DFT results

hexagonal MoP; PBEsol; compression modulus: 238 GPa; vs measured: bulk modulus = 213 GPa (WC-type hexagonal, powder, 300 K, high-pressure synchrotron XRD)